First-principles data

PET-OMAD-S (machine-learned potential) run on NaCl-type RbH finished: cell volume per atom = 26.1 Å3/atom; vs experiment: volume = 27.35 Å³/atom (298 K, diffraction)
DFT (r2SCAN) run on B2 YMg [Pm-3m], +0.8% uniaxial strain along [110] finished: cell volume per atom = 27.9 Å3/atom; vs experiment: unstrained YMg (Pm-3m): volume = 27.37 Å³/atom (diffraction)
DFT (LDA) run on In3AlSb4 [P-43m] finished: cell volume per atom = 32.1 Å3/atom
PET-OMat-S (machine-learned potential) run on tetragonal GeS2 [I-42d] finished: cell volume per atom = 25.6 Å3/atom; vs experiment: volume = 22.88 Å³/atom (diffraction)
DFT (PBEsol) run on alpha-Ca, at 0.5 GPa finished: cell volume per atom = 39.5 Å3/atom; vs experiment: Ca (Fm-3m) at ambient pressure: volume = 43.63 Å³/atom (299 K, diffraction)
PET-OMAD-S (machine-learned potential) run on hexagonal MoP, -0.75% uniaxial strain along [1-100] finished: cell volume per atom = 14.0 Å3/atom; vs experiment: unstrained MoP (P-6m2): volume = 14.35 Å³/atom (diffraction)
PET-OMAD-S (machine-learned potential) run on ZnSrSbF [P4/nmm] finished: cell volume per atom = 21.1 Å3/atom
PET-OMAD-S (machine-learned potential) run on IrRu [P4/mmm] finished: cell volume per atom = 13.7 Å3/atom
DFT (PBE) run on alpha-Ta2C [P-3m1] finished: cell volume per atom = 14.0 Å3/atom; vs experiment: volume = 13.77 Å³/atom (293 K, diffraction)
PET-OMAD-S (machine-learned potential) run on NbAs [I4_1md], at 5 GPa finished: cell volume per atom = 16.7 Å3/atom; vs experiment: NbAs (I41md) at ambient pressure: volume = 17.39 Å³/atom (diffraction)
PET-MAD-S 1.6 (machine-learned potential) run on GeSiC2 [P-4m2] finished: cell volume per atom = 11.1 Å3/atom
DFT (PBEsol) run on A15 V3Si finished: cell volume per atom = 12.6 Å3/atom; vs experiment: volume = 13.24 Å³/atom (diffraction)
DFT (PBE) run on cubic InP [F-43m], -1.2% uniaxial strain along [111] finished: cell volume per atom = 26.3 Å3/atom; vs experiment: unstrained InP (F-43m): volume = 25.03 Å³/atom (diffraction)
DFT (PBEsol) run on YSi2 [P6/mmm] finished: cell volume per atom = 18.6 Å3/atom; vs experiment: volume = 17.53 Å³/atom (diffraction)
DFT (PBEsol) run on Mg3S2 [R32] finished: cell volume per atom = 20.6 Å3/atom
DFT (PBEsol) run on NaCl-type SrS, +0.75% biaxial strain in the (001) plane finished: cell volume per atom = 26.9 Å3/atom; vs experiment: unstrained SrS (Fm-3m): volume = 27.14 Å³/atom (diffraction)
CHGNet 0.3.0 (machine-learned potential) run on fcc Cu finished: cell volume per atom = 11.8 Å3/atom; vs experiment: volume = 11.81 Å³/atom (diffraction)
DFT (PBEsol) run on GaB2P3 [P3m1] finished: cell volume per atom = 14.1 Å3/atom
DFT (LDA) run on scheelite-type MoBaO4 [I4_1/a], at 3 GPa finished: cell volume per atom = 15.1 Å3/atom; vs experiment: MoBaO4 (I41/a) at ambient pressure: volume = 16.67 Å³/atom (298 K, diffraction)
rev-vdW-DF2 run on CuAu-ordered AlGaAs2, -1.2% biaxial strain in the (110) plane finished: cell volume per atom = 23.0 Å3/atom
PET-OMAD-S (machine-learned potential) run on Al2PSb [P-4m2] finished: cell volume per atom = 24.4 Å3/atom
DFT (PBE) run on SbB3N4 [P-43m] finished: cell volume per atom = 8.5 Å3/atom
DFT (PBE) run on Ta [Im-3m] finished: cell volume per atom = 18.3 Å3/atom; vs experiment: volume = 18.01 Å³/atom (diffraction)
DFT (r2SCAN) run on fluorite-type Al2Au, +2% biaxial strain in the (001) plane finished: cell volume per atom = 18.4 Å3/atom; vs experiment: unstrained Al2Au (Fm-3m): volume = 18.00 Å³/atom (diffraction)